r²SCAN run on perovskite bismuth indate (Pna21, #33) finished: elastic modulus c11 = 200 GPa, elastic modulus c12 = 98.1 GPa, elastic modulus c13 = 91.0 GPa, elastic modulus c22 = 187 GPa, elastic modulus c23 = 65.9 GPa, elastic modulus c33 = 112 GPa
r²SCAN+U and HSE06 run on CaVSi4O11 (Pna21) finished: elastic modulus c11 = 108 GPa, elastic modulus c12 = 36.4 GPa, elastic modulus c13 = 42.1 GPa, elastic modulus c22 = 33.0 GPa, elastic modulus c23 = 28.8 GPa, elastic modulus c33 = 125 GPa
r²SCAN+rVV10 and r²SCAN run on monoclinic Cd2Sn2SbP3 (C2, #5) finished: elastic modulus c46 = 0.1 GPa
r²SCAN run on CaMg3Si4O12 (C2) finished: elastic modulus c44 = 83.3 GPa, elastic modulus c55 = 44.7 GPa, elastic modulus c66 = 70.6 GPa, elastic modulus c15 = 27.0 GPa, elastic modulus c25 = 21.0 GPa, elastic modulus c35 = 31.7 GPa
r²SCAN run on rhombohedral Ti2Ru3As2 (R3m, #160) finished: elastic modulus c11 = 342 GPa, elastic modulus c12 = 147 GPa, elastic modulus c13 = 147 GPa, elastic modulus c33 = 314 GPa, elastic modulus c44 = 77.8 GPa, elastic modulus c14 = -2.0 GPa
r²SCAN run on tetragonal CsGa3 (I-4m2, #119) finished: elastic modulus c11 = 85.5 GPa, elastic modulus c12 = 6.3 GPa, elastic modulus c13 = 11.5 GPa, elastic modulus c33 = 92.3 GPa, elastic modulus c44 = 31.8 GPa, elastic modulus c66 = 18.0 GPa
r²SCAN run on monoclinic Mg2ZnS3 (Cc, #9) finished: elastic modulus c11 = 106 GPa, elastic modulus c12 = 49.3 GPa, elastic modulus c13 = 41.2 GPa, elastic modulus c22 = 106 GPa, elastic modulus c23 = 42.4 GPa, elastic modulus c33 = 113 GPa
r²SCAN+rVV10 and r²SCAN run on TeS (P212121) finished: elastic modulus c44 = 7.6 GPa, elastic modulus c55 = 7.3 GPa, elastic modulus c66 = 3.2 GPa
r²SCAN+U and HSE06 run on monoclinic Sr4V4O11 (Pm, #6) finished: elastic modulus c11 = 236 GPa, elastic modulus c12 = 102 GPa, elastic modulus c13 = 73.7 GPa, elastic modulus c22 = 285 GPa, elastic modulus c23 = 98.2 GPa, elastic modulus c33 = 239 GPa
r²SCAN run on monoclinic Cu2ZnSiTe2Se2 (C2, #5) finished: elastic modulus c44 = 39.4 GPa, elastic modulus c55 = 27.1 GPa, elastic modulus c66 = 40.4 GPa, elastic modulus c15 = -11.3 GPa, elastic modulus c25 = 1.1 GPa, elastic modulus c35 = 10.5 GPa
r²SCAN+rVV10 and r²SCAN run on ZB indium phosphide finished: elastic modulus c11 = 99.8 GPa, elastic modulus c12 = 56.5 GPa, elastic modulus c44 = 45.7 GPa; vs experiment: C11 = 101.1 GPa (zincblende, 300 K), C12 = 56.1 GPa, C44 = 46 GPa (cubic ZnS structure)
r²SCAN+U and HSE06 run on melilite-type Ba2CoGe2O7 finished: elastic modulus c11 = 126 GPa, elastic modulus c12 = 69.6 GPa, elastic modulus c13 = 57.8 GPa, elastic modulus c33 = 124 GPa, elastic modulus c44 = 34.0 GPa, elastic modulus c66 = 38.2 GPa